DFT results

At the DFT-HSE06 level, Rb₂LiGaF₆ in Fm3̄m (lattice parameters set to K₂LiGaF₆ values) shows a calculated energy band gap of 9.11 eV.
At the DFT (LDA) level, Hf2TiCr3C2 in P3m1 (remark: doubtful: the smearing may have much effect on the result) shows a magnetic moment of 0.00 μ_B/atom.
At the SCAN+rVV10 level, ZrTiSe₂S₂ in P2/m (+0.75% equibiaxial strain in (100)) shows a calculated energy band gap of 0.41 eV.
According to DFT-r2SCAN, CdV₂Se₄ in C2/m has a V/N of 20.1 Å^3/atom.
At the SevenNet-0 (machine-learned potential) level, ScSb in P63/mmc (started as NiAs type) shows a Θ_D (elastic) of 199.0 K.
At the MS2 level, L21 TiCu₂Al shows a DOS near E_F (about ±0.2 eV) of 0.409 states/eV per atom and a mean Fermi speed of 5.151 10⁵ m/s.
At the DFT (LDA) level, MgPt₂Ni in P4/mmm (collinear AFM, moments changing sign from one (100) plane to the next) shows a DOS near E_F (about ±0.4 eV) of 0.976 states/eV per atom and a maximum site-projected spin moment of 0.000 μ_B.
According to DFT-PBEsol, LuSbO₃ in R3m has a formation energy from the elements of -2.42 eV/atom.
At the MACE-MPA-0 (machine-learned potential) level, Ba₂CuO₂Cl₂ in I4/mmm shows a C44 of 17.55 GPa, a Poisson's ratio from the Hill-averaged bulk and shear moduli of 0.243, a polycrystalline longitudinal elastic wave velocity v_l of 3.710 km/s, a transverse sound velocity v_t of the polycrystalline aggregate of 2.162 km/s and a Θ_D (elastic) of 256.1 K.
At the DFT-HSE06 level, W₃CAs in Cmcm shows a lowest optical phonon frequency at Γ (imaginary shown as negative) of 44.98 cm⁻¹.
At the DFT-r2SCAN level, LaY₂Co₂B₂O₃ in I4/mmm (+1% equibiaxial strain in (001)) shows a lattice constant a of 3.560 Å, a lattice parameter c of 20.11 Å, a D_calc of 6.569 g/cc, an average nearest-neighbour interatomic distance of 2.064 Å, a distance from yttrium to the closest atom in its first coordination shell of 2.554 Å and a largest Y–ligand distance in the first coordination shell of 2.841 Å.
According to DFT-PBEsol, MgZn₅S₆ in P3m1 has a V/N of 19.8 Å^3/atom.
According to DFT-r2SCAN, Rb₂SnBr₂I₂ in I4/mmm has a C13 of 5.82 GPa, a C33 of 26.25 GPa, a C44 of 3.06 GPa, a Poisson's ratio from the Hill-averaged bulk and shear moduli of 0.316, a polycrystalline longitudinal elastic wave velocity v_l of 2.467 km/s and a transverse sound velocity v_t of the polycrystalline aggregate of 1.280 km/s.
At the DFT-HSE06 level, In4N2PAs in Pm shows a calculated energy band gap of 0.00 eV.
According to r2SCAN-L, MgInSnSb in P4mm (remark: doubtful) has a DOS near E_F (about ±0.2 eV) of 0.383 states/eV per atom and a mean Fermi speed of 9.108 10⁵ m/s.
According to DFT-PBEsol, CaPbTeO6 in P312 (remark: doubtful) has a hole eff. mass (directional harmonic avg.) of 3.920 m₀.
At the rVV10 level, C₂H₈N₄O₃ in P2₁/c (at a pressure of 2 GPa) shows a calculated energy band gap of 4.95 eV.
According to GLLB-SC, ScZrTaO₆ in P4₂nm (at a pressure of 20 GPa) has a calculated minimum direct band gap of 6.330 eV.
According to DFT-r2SCAN, Al₃B₃Sb₄As₂ in P3m1 (under biaxial strain of -2.4% in the (0001) plane, other dimensions fixed) has a DOS near E_F (about ±0.4 eV) of 0.130 states/eV per atom, an E_strain of 14.35 meV atom⁻¹ and an average in-plane stress (tensile positive) of -4.451 GPa.
At the MS2 level, TaPt₇ in Fm3̄m (remark: doubtful: it includes the strain energy of another functional's geometry) shows a formation energy from the elements of -0.32 eV/atom.
At the DFT-r2SCAN level, Hf₅Au₃ in P4/mmm (shear strain of +3% between the [110] and [001] directions) shows a DOS near E_F (about ±0.2 eV) of 0.629 states/eV per atom, an E_strain of 3.726 meV atom⁻¹ and a shearing stress of 2.072 GPa.
At the rev-vdW-DF2 level, MnTe in P4/nmm (on the lattice of CoTe) shows a magnetic moment of 0.78 μ_B/atom.
At the r2SCAN+rVV10 level, GaSbSe in Cm (at 1 GPa) shows a calculated minimum direct band gap of 1.775 eV.
At the DFT-PBEsol level, Ag₈Bi₂Sb in C2/m (lattice parameters set to Ag₈Sn₂Sb values) shows a DOS near E_F (about ±0.4 eV) of 0.294 states/eV per atom.
At the r2SCAN-L level, SiC in P3̄m1 shows a V/N of 10.6 Å^3/atom. Experimentally, SiC (24-layer polytype, R3m) has a volume of 10.37 Å³/atom (diffraction).
At the DFT-r2SCAN level, Ir₂PtNi in Cmcm (remark: doubtful: the average over energy may be far from the value at the Fermi level itself, and can even change the other way) shows a DOS near E_F (about ±0.2 eV) of 1.258 states/eV per atom.
At the r2SCAN+SOC level, Ga₂Sb₄N₃P₃ in P3m1 shows a V/N of 20.8 Å^3/atom.
According to DFT-PBEsol, Ti₃TaCN in Amm2 has a V/N of 12.7 Å^3/atom.
According to DFT-PBEsol, Y₃Co₇Ni₂ in R3̄m has a bulk modulus K of 144 GPa.
At the HSE06+D3 level, Ta2Se5 in Pmmn (-2% biaxial strain in the (001) plane) shows a lattice constant a of 4.634 Å, a cell parameter along the b axis of 14.83 Å, a lattice parameter c of 6.608 Å, a D_calc of 5.532 g/cc, an average nearest-neighbour interatomic distance of 2.369 Å and a distance from tantalum to the closest atom in its first coordination shell of 2.247 Å.
At the DFT-HSE06 level, PdCuSn₄ in P4/mmm (under uniaxial strain of +1.5% in the [001] direction) shows a V/N of 22.6 Å^3/atom.
At the DFT-HSE06 level, Ti₂FePdAs₂ in I4̄2d (at a pressure of 2.5 GPa) shows a V/N of 15.3 Å^3/atom.